DFT results

Compound & Space group & Case & Theory & Result & expt. \\
\hline
GaB4P4Sb & I-4, tetragonal & - & HSE & computed minimum vertical band gap 2.388 eV & - \\
cubic BAs & F-43m & +1.6% uniaxial strain along [110], other dimensions held & HSE & computed minimum vertical band gap 3.965 eV; strain-induced change in total energy 3.582 meV atom⁻¹; uniaxial stress (+ tensile, − compressive) 5.297 GPa & unstrained BAs (F-43m): smallest direct gap 4.12 eV (298 K, ellipsometry) \\
AlNaS2 & R-3m, rhombohedral & same cell size and shape as AgAlS2 & B1WC & computed minimum vertical band gap 2.826 eV & - \\
GaRhTiMg & F-43m, cubic & - & GW (G0W0@r2SCAN) & computed minimum vertical band gap 1.546 eV & - \\
hexagonal LiZnSb & P63mc & - & PBEsol+D3 & computed minimum vertical band gap 0.428 eV & - \\
Zn3CdS3Te & P3m1, trigonal & P = 1 GPa & HSE & computed minimum vertical band gap 1.147 eV & - \\
TiBaN2 & I-42d, tetragonal & - & HSE & computed minimum vertical band gap 2.791 eV & - \\
B7N5P2 & I-4m2 & at 20 GPa & HSE & computed minimum vertical band gap 1.909 eV & - \\
GaNaCs2F6 & Fm-3m, cubic & - & B3LYP & computed minimum vertical band gap 8.402 eV & - \\
dolomite MgCaC2O6 & R-3, rhombohedral & - & LDA & computed minimum vertical band gap 5.400 eV & - \\
Al3YO6 & R3, rhombohedral & - & HISS & computed minimum vertical band gap 8.128 eV & - \\
GaIn4As2P3 & R3m, rhombohedral & - & HSE & computed minimum vertical band gap 0.691 eV & - \\
1T-HfS2 & - & P = 4 GPa & GW (G0W0@PBE) & computed minimum vertical band gap 2.615 eV & - \\
Zn3BeS2Se2 & Cmm2, orthorhombic & (001) biaxial strain, ε = +0.5% & DD-PBE0 & computed minimum vertical band gap 3.365 eV & - \\
Sr2SiSe5 & Cm, monoclinic & - & HISS & computed minimum vertical band gap 2.190 eV; directionally averaged hole effective mass (harmonic mean) 0.657 m₀ & - \\
AlCdNO & Pmc2_1, orthorhombic & - & r2SCAN+D3(BJ)-ATM & computed minimum vertical band gap 1.958 eV & - \\
InYF6 & Fm-3m, cubic & - & r²SCAN & computed minimum vertical band gap 6.838 eV & - \\
CdLiNaSiS2Se2 & P1, triclinic & - & HSE & computed minimum vertical band gap 3.173 eV & - \\
RhNaCs2F6 & Fm-3m, cubic & (001) biaxial strain, ε = +4.5% & r2SCAN50 & computed minimum vertical band gap 8.816 eV & - \\
MgRb2C2O6 & R-3m, rhombohedral & - & r²SCAN & computed minimum vertical band gap 4.922 eV & - \\
skippenite (Bi2Se2Te) & - & - & mBJ & computed minimum vertical band gap 1.119 eV & Bi2Se2Te (alloy, R-3m): band gap 0.25 eV (ARPES at 10-80 K) \\
HgCd3Te4 & R3m, rhombohedral & - & AM05 & computed minimum vertical band gap 0.431 eV & Cd0.75Hg0.25Te (alloy, F-43m): optical gap 1.03 eV (film, electrodeposited, annealed at 300 C, optical absorption) \\
LaSeO3F & P-1 & -1.5% uniaxial strain along [001] & evGW0@r2SCAN & computed minimum vertical band gap 7.467 eV & - \\
TiBaLi2O4 & I-42m, tetragonal & +1.5% [001] uniaxial strain & r²SCAN & computed minimum vertical band gap 5.194 eV & - \\
NbRb2SeCl5 & I4mm, tetragonal & P = 2 GPa & LDA & computed minimum vertical band gap 1.308 eV & - \\
PdTl2Cl3Br & Amm2, orthorhombic & +0.8% [001] uniaxial strain & GGA-PBEsol & computed minimum vertical band gap 1.332 eV & - \\
Pb2TeBr2 & R-3m, rhombohedral & - & HSE & computed minimum vertical band gap 2.242 eV & - \\
Ga4TeSeS2 & Cm, monoclinic & (100) biaxial strain, ε = -1% & vdW-DF-C09 & computed minimum vertical band gap 1.009 eV & - \\
CdZn3O4 & P-4m2 & +0.5% uniaxial strain along [001] & r2SCANh & computed minimum vertical band gap 1.487 eV & CdZn3O4 (alloy, P63mc): band gap 2.46 eV (film, near-band-edge luminescence) \\
CdBaOSe & P6_3mc, hexagonal & (0001) biaxial strain, ε = +1.5% & HSE & computed minimum vertical band gap 2.567 eV & - \\
SnSi3 & Pmmn & -3% uniaxial strain along [010] & GGA-PBEsol & computed minimum vertical band gap 0.256 eV & - \\
C3S2 & Cmce, orthorhombic & P = 0.5 GPa & r2SCAN+D3(BJ) & computed minimum vertical band gap 1.954 eV & - \\